Simulation summary

## BeGeSi2As2 (space group Cmc21)
r²SCAN results
calculated smallest direct band-gap energy Eg,dir: 0.96 eV

## Mg4TeSe3 (space group P3m1)
HSE results
calculated smallest direct band-gap energy Eg,dir: 2.57 eV
bandgap calculated with spin–orbit coupling (SOC): 2.28 eV

## FeO (space group C2/c)
r2SCAN+U results
calculated smallest direct band-gap energy Eg,dir: 1.88 eV

## Sr2MgWO6 (space group I4/m)
HSE results
calculated smallest direct band-gap energy Eg,dir: 4.50 eV
measured: optical gap = 3.6 eV (at room temperature, from the onset of optical absorption)

## LaRb3O3 (space group C2/m)
HSE results
calculated smallest direct band-gap energy Eg,dir: 3.22 eV
bandgap calculated with spin–orbit coupling (SOC): 2.96 eV

## KTlZn2B2O6 (space group P-1)
HSE results
calculated smallest direct band-gap energy Eg,dir: 4.26 eV

## YBiO2Cl2 (space group Pmm2)
PBE0 results
calculated smallest direct band-gap energy Eg,dir: 5.45 eV
mass per unit volume: 5.69 g/cm^3

## Be2HfMg3B26 (space group C2)
HSE results
calculated smallest direct band-gap energy Eg,dir: 1.49 eV
bandgap calculated with spin–orbit coupling (SOC): 1.41 eV